PbFe2F6 (C2/c) by r2SCAN+U => formation energy -2.5 eV/atom
SrCoF6 (No. 166) by r2SCAN+U => formation energy -2.8 eV/atom
VOCl (No. 59) by r2SCAN+U => formation energy -2.1 eV/atom [lab value: formation enthalpy -607 kJ/mol (298.15 K)]
Rb2MoF6 (No. 36) by r2SCAN+U => formation energy -3.0 eV/atom
TmMg4Ir4 (No. 87) by DFT (r2SCAN) => formation energy -0.4 eV/atom
Fe5O6F2 (C2) by r2SCAN+U => formation energy -1.8 eV/atom
rhombohedral BaTiO3 by r2SCAN+rVV10 => formation energy -3.5 eV/atom [lab value: BaTiO3 (P4mm): formation enthalpy -394.8 kcal/mol]
Ni2MnGa (No. 139) by DFT (r2SCAN) => formation energy -0.4 eV/atom [lab value: Ni2MnGa (Fm-3m): formation enthalpy -119.2 kJ/mol (298 K, direct reaction calorimetry)]
Pb6Cu2Sn2Se9 (No. 12) by DFT (r2SCAN) => formation energy -0.5 eV/atom
B2O3 (No. 33) by DFT (PBE) => formation energy -2.4 eV/atom [lab value: B2O3 (hexagonal, P3121): formation enthalpy -2.6398 eV/atom (298 K)]
RbAu3Se2 (No. 164) by r2SCANh => formation energy -0.5 eV/atom
YNiIr (No. 74) by DFT (r2SCAN) => formation energy -0.7 eV/atom